DFT results

Within PBE+D3(BJ), MoReSe₈W₂ (space group P3m1) ((101̄0)-plane biaxial strain: -2.25%) is found to have a near-Fermi-level density of states (DOS, window half-width ≈ 0.4 eV) of 0.248 states/eV per atom, a maximum site-projected spin moment of 0.003 μ_B, an E_strain of 9.514 meV per atom and an average in-plane stress (tensile positive) of -3.518 GPa.
Within SevenNet-l3i5 (machine-learned potential), AlN₆Sc₅ (space group C2/m) is found to have an average volume per atom of 11.1 Å3/atom.
Within LDA, N₂SiZn (space group R3̄m) (remark: without LO-TO splitting) is found to have an ω_max(Γ) of 740 cm⁻¹.
GaLaO₃ (space group Imma) (uniaxial [001] strain of +1.5%) was studied in PBE, where its average volume per atom equals 12.3 Å3/atom. In the lab, unstrained GaLaO3 (Pnma) shows a volume of 11.78 Å³/atom (diffraction).
spinel Lu₂MnS₄ was studied in PET-OMat-S+D3(BJ) (machine-learned potential), where its average volume per atom equals 22.4 Å3/atom. In experiments on it, the volume is 23.26 Å³/atom (diffraction).
Al₂O₆SrTi (space group P4/mmm) was studied in PBEsol, where its CBM effective mass equals 0.88 mₑ.
CoMn₂Ni₅ (space group Pmmm) was studied in SCAN, where its near-Fermi-level density of states (DOS, window half-width ≈ 0.2 eV) equals 0.472 states/eV per atom, its electron spin polarization in an energy window around EF equals -25.00 % and its maximum site-projected spin moment equals 3.536 μ_B.
Within revPBE+D3(BJ), GaIn₃Se₄ (space group P3m1) is found to have a computed Eg^dir of 0.438 eV.
Within HSE03, Pb2ZrTiO6 (space group R3m) (-0.5% biaxial strain in the (0001) plane) is found to have a computed Eg of 3.83 eV.
Within PBE+D3, Mg₄O₅Zn (space group Immm) (using the Mg₄CdO₅ cell parameters) is found to have a hole conductivity effective mass (directional harmonic mean) of 2.371 mₑ.
CaPSbZn₂ (space group P3m1) was studied in r2SCAN+rVV10, where its computed Eg equals 0.00 eV.
SnV4O12 (space group C2) was studied in PBE+U, where its net spin moment equals 0.00 μB per atom.
Within WC, MgO₂Zn (space group P3m1) (remark: doubtful: it includes the strain energy of another functional's geometry) is found to have a relative energy vs. P3̄m1 ordering of -1.436 meV per atom.
Mn₂O₃Sr (space group Cmmm) was studied in PBE (remark: doubtful: it includes the strain energy of another functional's geometry), where its enthalpy of formation equals -1.86 eV atom⁻¹.
Within PBEsol, AuCu3-type MgPd₃ is found to have an average volume per atom of 14.9 Å3/atom.
Within LAK, AlO₆SbSr₂ (space group Fm3̄m) (uniaxial [110] strain of +0.75%) (remark: doubtful) is found to have a hole conductivity effective mass (directional harmonic mean) of 0.994 mₑ.